## B20 RuSi
PBE0 results
calculated electronic band gap: 1.42 eV
experiment: band gap = 0.26 eV (electrical transport)